formula	symmetry	system	experimental value	method	remark	result
Li2TaSbO6	R3	-1.2% biaxial strain in the (11-20) plane	-	PBEsol	-	E_strain 3.484 meV per atom; mean in-plane stress (negative in compression) -4.108 GPa
NiAg₂Zn	P4/mmm, No. 123	-	-	MACE-MPA-0 (machine-learned potential)	-	Hill shear modulus 40.33 GPa; E_VRH 107.1 GPa; elastic constant C11 135.9 GPa; elastic constant C12 98.87 GPa; elastic constant C13 85.63 GPa; elastic constant C33 127.8 GPa
Sn₃Ge₅	P3m1, No. 156	biaxially strained by +1% in the (0001) plane	-	GFN1-xTB (tight binding)	-	E_strain 1.875 meV per atom; mean in-plane stress (negative in compression) 1.088 GPa
Sb₄S₃Te₃	C2/m, No. 12	-	-	LDA	-	volume per atom 28.2 A^3/atom
HfZrO₄	Pban, No. 50	-	-	r²SCAN	-	ΔE (vs. P4/nbm phase) -14.64 meV per atom
WVSe3Te	P3m1	on the lattice of WMoSe3Te	-	rev-vdW-DF2	-	density of states within about 0.4 eV of the Fermi energy 0.358 states/eV per atom; spin polarization near the Fermi level -22.47 %; largest single-site spin moment (m_max) 0.883 μB
Li₂PbGeS₄	I-4, No. 82	-	-	SevenNet-0+D3(BJ) (machine-learned potential)	-	formation energy -0.85 eV per atom
Fe₂CoNi	Cmmm, No. 65	-	-	PBE	-	density of states within about 0.2 eV of the Fermi energy 0.911 states/eV per atom; average Fermi velocity 2.898 10⁵ m/s; spin polarization near the Fermi level -60.66 %; largest single-site spin moment (m_max) 2.611 μB
double perovskite Cs2AgInF6	Fm-3m	-3% uniaxial strain along [001]	-	HSE06@PBE	-	calculated energy band gap 3.89 eV
SnZrGe₂	P3m1, No. 156	-	-	PET-OMAD-S (machine-learned potential)	-	elastic constant C44 20.59 GPa; Hill-averaged Poisson ratio 0.434
InSe	-	isolated sheet	-	MACE-MPA-0 (machine-learned potential)	without LO-TO splitting	highest phonon wavenumber at q = 0 (without LO–TO splitting) 213 cm⁻¹
Bi2O2S	I4/mmm	-	-	CHGNet 0.3.0 (machine-learned potential)	without LO-TO splitting	highest phonon wavenumber at q = 0 (without LO–TO splitting) 406 cm⁻¹
SnSi₄C₃Ge₂	R3m, No. 160	under 6 GPa pressure	-	PET-MAD-S 1.6 (machine-learned potential)	-	volume per atom 14.7 A^3/atom
TiGeSi	Pmc2₁, No. 26	-	-	PET-OMAD-S (machine-learned potential)	-	formation energy -0.50 eV per atom
B₂NSb	Amm2, No. 38	-	-	PBE+D3(BJ)	doubtful	density of states within about 0.4 eV of the Fermi energy 0.279 states/eV per atom
BaYCo4O7	Cmc21	-	BaYCo4O7 (orthorhombic Pbn2_1, Pna21): ordered moment 3.29 μB (for Co, 2 K, Co in triangular layers, neutron diffraction)	r²SCAN	-	largest single-site spin moment (m_max) 2.800 μB
Mg2AgCd	Fm-3m	+1% uniaxial strain along [111]	-	PBE+D4	-	density of states within about 0.2 eV of the Fermi energy 0.275 states/eV per atom; average Fermi velocity 12.62 10⁵ m/s
ScAsO₄	I-4, No. 82	-	-	MACE-MPA-0 (machine-learned potential)	-	bulk modulus 22 GPa
KLaZr₂O₆	Amm2, No. 38	-	-	PBEsol	-	density 5.409 g/cm^3; mean nearest-neighbour distance 2.178 Å; lattice parameter along the a axis 8.301 Å; unit-cell parameter b 5.787 Å; unit-cell parameter c 5.834 Å; average La-site bond length (first coordination sphere) 2.510 Å
Mg3SSe2	P3m1	-	-	optB88-vdW	-	electron effective mass 0.22 m_0
La3Co2Ga5Sn4	Immm	-	-	PBE	-	lattice parameter along the a axis 4.353 Å; unit-cell parameter b 11.01 Å; unit-cell parameter c 12.87 Å
CoCu	P-6m2, No. 187	-	-	EAM (force field)	-	lowest optical-branch frequency at the BZ center (negative for an imaginary mode) 118.1 cm⁻¹
Zn₂InAl₃O₈	Cm, No. 8	-	-	PBEsol	doubtful	directional harmonic mean hole mass ⟨1/m_h*⟩⁻¹ 1.895 m_0
AlNO₄	I-4, No. 82	-	-	SevenNet-l3i5+D3(BJ) (machine-learned potential)	-	Hill shear modulus 22.47 GPa; E_VRH 58.65 GPa; elastic constant C11 93.34 GPa; elastic constant C12 10.42 GPa; elastic constant C13 44.13 GPa; elastic constant C33 68.26 GPa
RhCuAl4	P4/mmm	-	-	MACE-MPA-0 (machine-learned potential)	-	volume per atom 16.6 A^3/atom
wurtzite GaN	-	-	highest zone-centre phonon 692 cm⁻¹ (300 K, inelastic x-ray scattering)	PBEsol	without LO-TO splitting	highest phonon wavenumber at q = 0 (without LO–TO splitting) 677 cm⁻¹
Co₄GeSi₃	R3, No. 146	-	-	GFN1-xTB (tight binding)	-	volume per atom 11.6 A^3/atom
HfMoCO	P3m1, No. 156	at the lattice parameters of HfMoCN	-	r²SCAN	-	density of states within about 0.2 eV of the Fermi energy 0.377 states/eV per atom; average Fermi velocity 2.429 10⁵ m/s
HfZrW₂Nb₂	Imm2, No. 44	-	-	SevenNet-0 (machine-learned potential)	-	formation energy -0.07 eV per atom
Li₂TaNbO₆	Fm-3m, No. 225	-	-	PBEsol	doubtful	electron effective mass 0.39 m_0
wurtzite BeSe	P63mc	-	-	MACE-MPA-0 (machine-learned potential)	-	formation energy -0.80 eV per atom
MoW₃S₂Se₆	-	isolated sheet, strained +1% along both in-plane axes	-	HSE06@PBE	doubtful	E_vac − E_VBM 5.61 eV